## K3BAs2 (C2/c, no. 15)
r²SCAN+rVV10 results
density ρ: 2.54 g cm⁻³
energy relative to competing phases: 57 meV atom⁻¹
E_coh: 2.97 eV/atom
lab value: density = 2.468 g/cm³ (monoclinic, calculated from X-ray cell)

## ScCuSi (P63/mmc)
DFT (r2SCAN) results
density ρ: 4.77 g cm⁻³
E_coh: 4.85 eV/atom
density of states at the Fermi level: 0.392 per eV per atom
lab value: ScCuSi (TiNiSi type, Pnma): density = 4.81 g/cm³ (X-ray density, X-ray diffraction)

## Al6B19O30N5 (R3m, no. 160)
DFT (r2SCAN) results
strength of the most intense infrared absorption line from 770 to 1250 cm⁻¹, normalised to the whole-spectrum total: 12 %
maximum IR mode intensity (770–1250 cm⁻¹): 7101 km/mol per formula unit
volume-normalized sum of IR mode intensities from 770 to 1250 cm⁻¹: 105.66 km/mol per Å³

## two-layer pseudowollastonite (CaSiO3) (C2/c)
hybrid DFT (HSE06) results
computed min. direct gap: 6.58 eV

## SrAlSi (P-6m2, no. 187)
DFT-PBEsol results
thermal pressure coefficient at 300 K (PBEsol): 2.13 MPa/K

## Zn3V2O8 (Cmce)
r²SCAN, quasi-harmonic to first order results
αV/3 at 300 K (r2SCAN): 10.5 ppm/°C
r²SCAN mean coefficient of linear thermal expansion (CLTE) between 300 and 1000 K: 11.8 ppm/°C
Grüneisen γ (300 K, r²SCAN): 1.41
constant-volume thermal pressure coefficient at 300 K from the r2SCAN functional: 3.98 MPa/K
lab value: linear thermal expansion coefficient = 18.1 10⁻⁶/K (298 to 873 K, mean coefficient)

## LiTlHgO3 (C2/m, no. 12)
DFT (r2SCAN) results
net magnetization: 0.00 Bohr magnetons per atom

## LiPt2Be (Fm-3m, no. 225)
phonons alone in PBEsol, at 300 K, with spin-orbit coupling results
intrinsic (phonon-limited) resistivity ρe-ph at T = 300 K with spin-orbit coupling (SOC): 2.98 uOhm cm
electron mean free path at 300 K including spin-orbit coupling: 35.3 nm

## BiO (R-3m, no. 166), wavelength: 633, thickness: 10
DFT (r2SCAN) results
minimum plasma energy over polarizations: 0.75 eV
R at 633 nm: 36 %
plasmonic quality factor −ε1/ε2 at 633 nm: 0.00
color coordinate L*: 69
CIE a*: -6
CIELAB yellow-blue coordinate b*: 11

## Cs2Sr2W3O12 (P2_13, no. 198)
DFT (r2SCAN) results
formation energy per atom: -2.65 eV/atom

## calcite-type ZnCO3
hybrid DFT (HSE06) results
total (electronic + ionic) dielectric constant: 10.0
lab value: static permittivity = 9.58 (powder, coaxial line at 900 MHz)

## Mg2CuAl3 (P6_3/mmc, no. 194)
DFT (r2SCAN) results
solar absorptivity of a planar surface: 22 %
plasmonic quality factor −ε1/ε2 at 250 nm: 2.08
R at 250 nm: 75 %
light transmittance τv of a layer of thickness 10 nm under daylight illumination: 13 %

## Sr4SbBr5 (Immm, no. 71)
r²SCAN+rVV10 with independent particles and HSE06's gap results
independent-particle electronic dielectric constant: 4.12
spread of the absorption onset energy E_onset between polarisations: 1.09 eV
theoretical maximum solar cell efficiency for a film 500 nm thick: 20.2 %
linear absorption coefficient at a wavelength of 589 nm: 1.23 per μm

## Li2TiSiO5 (Pmn21)
DFT (r2SCAN) results
energy relative to competing phases: -16 meV atom⁻¹

## Cs3Sn2Br9 (P-3m1)
r²SCAN+rVV10 results
formation energy per atom: -1.41 eV/atom

## Rb4MgZnO4 (I222, no. 23), temperature: 300
Boltzmann equation in r²SCAN results
Tr(κL)/3 (r2SCAN, T = 300 K): 1.27 W/m·K
minimum principal component of κph(300 K) from the BTE at the r²SCAN level: 0.67 W/m·K
anisotropy factor κ_lat(max)/κ_lat(min) at T = 300 K from the BTE with the r2SCAN meta-GGA: 3.33
mean relative phonon linewidth at 300 K (BTE, r2SCAN): 5.1 %
coherence fraction κC/(κP + κC) at 300 K from r2SCAN BTE calculations: 24 %